Calculated properties

VOF2 (vanadium(IV) oxyfluoride) (space group Cc, #9), Cr-on-vanadium substitution, 1/8 substitution | HSE (remark: doubtful: the cell isn't fully relaxed) | calculated largest gap near EF 2.304 eV | calculated energy gap between occupied and unoccupied states 2.304 eV | total magnetization of the cell 9 μB | highest spin magnetic moment among all atomic sites 2.503 μB
HfSSe (space group P3m1, #156), neutral S self-interstitial, periodic cell with 45 atoms | HSE06@PBE | calculated largest gap near EF 1.111 eV | calculated energy gap between occupied and unoccupied states 1.111 eV
Rb4PbBr6 (space group R-3c), neutral Rb vacancy (6-fold site), 44-atom cell | DD-RSH-CAM (remark: doubtful: the k-mesh, or the interpolation on it, may be too coarse) | calculated largest gap near EF 4.885 eV
RbTlS5 (space group Cm, #8) | DD-RSH-CAM | calculated largest gap near EF 3.477 eV | calculated energy gap between occupied and unoccupied states 3.477 eV
RaCoO6At (space group P312, #149), neutral At self-interstitial, periodic cell with 27 atoms | HSE (remark: doubtful: the moment doesn't fit the electron count, so bands are partly filled on this k-mesh) | calculated largest gap near EF 1.204 eV | calculated energy gap between occupied and unoccupied states 0.000 eV | total magnetization of the cell 0.500 μB | highest spin magnetic moment among all atomic sites 0.181 μB
RbLiZnO2 (space group C2/m, #12), S-on-O substitution (3-fold site), x_S = 4.17% | HSE | calculated largest gap near EF 3.742 eV | calculated energy gap between occupied and unoccupied states 3.742 eV
rutile tin(IV) oxide (space group P42/mnm, #136), Be-on-Sn substitution, 1/16 substitution | DD-r2SCANH | calculated largest gap near EF 3.311 eV | calculated energy gap between occupied and unoccupied states 3.311 eV | total magnetization of the cell 2 μB | highest spin magnetic moment among all atomic sites 0.879 μB [measured: SnO2 (P42/mnm): band gap 3.5 eV (n-type electrode)]
Ga3Al4BN8 (space group Cm, #8), Sn-on-Ga substitution (site 2 of 2), 1/12 substitution | r²SCAN | calculated largest gap near EF 2.304 eV | calculated energy gap between occupied and unoccupied states 0.334 eV
ordered Hg0.375Zn0.625S (space group Pm, #6), Al-on-Zn substitution (site 4 of 5), 1/10 substitution | HSE | calculated largest gap near EF 1.606 eV | calculated energy gap between occupied and unoccupied states 0.000 eV
SnSSe (space group I212121), As substituting for Se, 25% As | LDA (remark: doubtful) | calculated largest gap near EF 0.652 eV [measured: SnSSe (alloy, P-3m1): band gap 1.59 eV (nanostructure, diffuse reflectance)]
GaAlNSb (space group Cc, #9), neutral Sb vacancy, periodic cell with 40 atoms | RS-DDH | calculated largest gap near EF 0.372 eV | calculated energy gap between occupied and unoccupied states 0.372 eV | total magnetization of the cell 1 μB | highest spin magnetic moment among all atomic sites 0.089 μB
Ba2InTaO6 (barium indium tantalate) (space group Fm-3m, #225), Sc-on-Ba substitution, 1/8 substitution | HSE (remark: doubtful) | calculated largest gap near EF 4.099 eV | calculated energy gap between occupied and unoccupied states 1.358 eV | total magnetization of the cell 1 μB | highest spin magnetic moment among all atomic sites 0.506 μB
ordered Al2Ge0.5Si0.5O5 (space group Amm2, #38), N-on-O substitution (site 4 of 6), 1/30 substitution | TASK (remark: doubtful) | calculated largest gap near EF 2.947 eV
Ga5AlP3As3 (space group P3m1), neutral As vacancy (site 1 of 3), 36-atom cell | DSH (remark: doubtful) | calculated largest gap near EF 0.760 eV | total magnetization of the cell 1 μB
PtBr2I2 (space group C2/m), Se substituting for Br, 1 in 10 | r2SCAN0 (remark: doubtful) | calculated largest gap near EF 1.376 eV | calculated energy gap between occupied and unoccupied states 1.376 eV
In2Ga3P3As2 (space group R3m), neutral Ga vacancy (site 3 of 3), 40-atom cell | HSE (remark: doubtful: the run may have ended in a false, metastable or unconverged electronic or spin state) | calculated largest gap near EF 0.945 eV | calculated energy gap between occupied and unoccupied states 0.000 eV
stannite Cu2CdSiTe4, Cr-on-Cu substitution, 1/8 substitution | evGW@r2SCAN | calculated largest gap near EF 0.372 eV | calculated energy gap between occupied and unoccupied states 0.372 eV
Ruddlesden–Popper Li2SrTa2O7 (space group I4/mmm, #139), S-on-O substitution (5-fold site), 1/14 substitution | HSE | calculated largest gap near EF 3.038 eV | calculated energy gap between occupied and unoccupied states 3.038 eV [measured: undoped Li2SrTa2O7 (I4/mmm): band gap 3.9 eV (powder, diffuse reflectance)]
MnNiCl6 (space group P-31m), neutral H interstitial, 24-atom cell | r2SCAN+rVV10 | calculated largest gap near EF 0.585 eV | calculated energy gap between occupied and unoccupied states 0.585 eV
CuBiMo2O8 (space group P1), neutral Bi interstitial, 36-atom cell | HSE (remark: doubtful: the cell isn't fully relaxed) | calculated largest gap near EF 1.654 eV | calculated energy gap between occupied and unoccupied states 1.654 eV | total magnetization of the cell 3 μB | highest spin magnetic moment among all atomic sites 0.530 μB
BiTaO4 (bismuth orthotantalate) (space group P-1, #2), As-on-Bi substitution (site 1 of 2), 1/4 substitution | HSE | calculated largest gap near EF 4.167 eV | calculated energy gap between occupied and unoccupied states 4.167 eV [measured: undoped BiTaO4 (P-1): band gap 2.77 eV (powder, UV-visible diffuse reflectance)]
In4Al2P5As (space group Pmm2), Ga substituting for Al (site 1 of 2), 1 in 4 | HSE (remark: doubtful) | calculated largest gap near EF 1.635 eV
SrLa2O4 (space group Fd-3m, #227), Se-on-O substitution, 1/16 substitution | HSE | calculated largest gap near EF 4.230 eV | calculated energy gap between occupied and unoccupied states 4.230 eV
ordered W0.25Mo0.75S1.5Te0.5 (space group P3m1, #156) | HISS | calculated largest gap near EF 0.953 eV | calculated energy gap between occupied and unoccupied states 0.953 eV
magnesium metagermanate ilmenite | HSE | calculated largest gap near EF 6.005 eV | calculated energy gap between occupied and unoccupied states 6.005 eV [measured: MgGeO3 (Pbca): optical gap 5.68 eV (polycrystal, 295 K, diffuse reflectance)]
ordered ZnSe0.5Te0.5 (space group P3m1, #156), neutral Te self-interstitial, periodic cell with 36 atoms | r²SCAN | calculated largest gap near EF 1.154 eV | calculated energy gap between occupied and unoccupied states 1.154 eV [measured: undoped ZnSe0.5Te0.5 (alloy, F-43m): band gap 2.12 eV]
La3Cu3Sb4 (space group I-43d) | r²SCAN | calculated largest gap near EF 0.413 eV | calculated energy gap between occupied and unoccupied states 0.413 eV
InBiSe2 (space group R3m, #160) | LAK | calculated largest gap near EF 0.775 eV | calculated energy gap between occupied and unoccupied states 0.775 eV
hexagonal perovskite barium nickel trioxide | HSE | calculated largest gap near EF 3.329 eV | calculated energy gap between occupied and unoccupied states 3.329 eV
Cd2ZnSeTe2 (space group P3m1), Cl substituting for Se (next to 3 Cd and 1 Zn), 1 in 6 | SCAN0 | calculated largest gap near EF 0.873 eV | calculated energy gap between occupied and unoccupied states 0.000 eV
GaAl4BP6 (space group P1) | r²SCAN | calculated largest gap near EF 1.337 eV | calculated energy gap between occupied and unoccupied states 1.337 eV
MgScGaS4 (space group Imma), P substituting for S (next to 1 Ga, 1 Mg and 2 Sc), 1 in 16 | HSE | calculated largest gap near EF 0.805 eV | calculated energy gap between occupied and unoccupied states 0.805 eV | total magnetization of the cell 1 μB | highest spin magnetic moment among all atomic sites 0.429 μB